First-principles data

Within mBEEF, Ag₆SbAsO₈ (P23) is found to have a volume of 15.7 Å³ per atom. K₂CoF₂Br₂ (C2/m) was studied in GGA-PBEsol, where its formation energy equals -1.78 eV per atom. MgAgCl3 (R-3) was studied in r2SCAN+D3(BJ), where its static dielectric constant equals 7.7. ordered Cs₂Se₀.₅Te₀.₅ (P4/mmm) was studied in r²SCAN, where its density equals 3.712 g/cm³, its mean distance to the nearest neighbour equals 3.729 Å, its lattice constant a equals 6.140 Å, its lattice constant c equals 8.759 Å and its mean distance from the Cs site to its 10 nearest neighbours equals 4.121 Å. ZrTeSe₄ (C2/m) was studied in optB88-vdW, where its volume equals 27.6 Å³ per atom. Within r2SCAN+D3(BJ), TaHfMoS6 (P3m1) (on the lattice of TaTiMoS6) is found to have a density of states within about 0.2 eV of the Fermi level of 0.314 states/eV per atom. Measurements on NiAl (Pm-3m) find a volume of 11.96 Å³/atom (diffraction). NiAl (P2₁3) was studied in SevenNet-l3i5 (machine-learned potential), where its volume equals 12.3 Å³ per atom. AuCN (R3m) was studied in LDA (remark: doubtful: it relaxed to a cell whose proportions differ from the given one's by over 8%), where its lowest optical phonon at the zone centre (negative if imaginary) equals 219.7 cm⁻¹. BaTlO₆I (P312) was studied in HISS+SOC, where its theoretical band gap equals 4.38 eV. Within HSE, vacancy-ordered double perovskite Rb₂SeBr₆ is found to have a density of 3.886 g/cm³, a mean distance to the nearest neighbour of 2.841 Å, a lattice constant a of 10.76 Å and a mean distance from the Br site to its first shell of neighbours of 2.565 Å. Within LDA, Ge₃S₄Te₂ (P3m1) is found to have a volume of 20.9 Å³ per atom. tetragonal GeS₂ (I4̄2d) (on the lattice of SiS2) was studied in HSE, where its theoretical smallest direct gap equals 3.865 eV. In the lab, CoAl (Pm-3m) shows a band gap of 0 eV (metallic, no gap). CoAl (P6/mmm) was studied in SCAN, where its theoretical band gap equals 0.00 eV. Hf₃SnO₈ (C2/m) was studied in GGA-PBEsol, where its lowest optical phonon at the zone centre (negative if imaginary) equals 77.24 cm⁻¹. YAgO (P4/nmm) (on the lattice of LaAgO) was studied in r²SCAN (remark: without LO-TO splitting), where its highest zone-center phonon equals 464 cm⁻¹. Within r²SCAN, MgZn₂SSe₂ (P3m1) (remark: without LO-TO splitting) is found to have a highest zone-center phonon of 306 cm⁻¹. Within MS-PBEl, SrAg₂Si₂ (I4/mmm) (on the lattice of SrAg2Zn2) is found to have a density of states within about 0.2 eV of the Fermi level of 0.337 states/eV per atom. Within GGA-PBEsol, Ba₃B₂Hf₃O₁₂ (P6̄2m) is found to have an elastic constant C33 of 255.8 GPa, an elastic constant C44 of 23.28 GPa, a Poisson's ratio (Hill average) of 0.345, a longitudinal speed of sound in a polycrystal of 5.469 km/s, a transverse speed of sound in a polycrystal of 2.659 km/s and an elastic Debye temperature of 368.5 K. Experiment gives NbPt3 (P21/m) a volume of 15.35 Å³/atom (diffraction). Within r2SCAN-L, NbPt₃ (Pm3̄m) is found to have a volume of 16.0 Å³ per atom. Within MACE-MPA-0 (machine-learned potential), HfTi₂MoN₄ (P3m1) is found to have a bulk modulus of 270 GPa. Fr₅CuO₂Te (P4/mmm) (-2% biaxial strain in the (110) plane) was studied in GGA-PBEsol (remark: without LO-TO splitting), where its highest zone-center phonon equals 618 cm⁻¹. Within revTPSS, ordered RuGa₀.₅Al₀.₅ (P4/mmm) is found to have a volume of 13.3 Å³ per atom. La₄N₃ (Pm3̄m) was studied in LAK, where its volume equals 21.7 Å³ per atom. Within r²SCAN, Ca2OsO6 (P-3) is found to have a static dielectric constant of 31.4.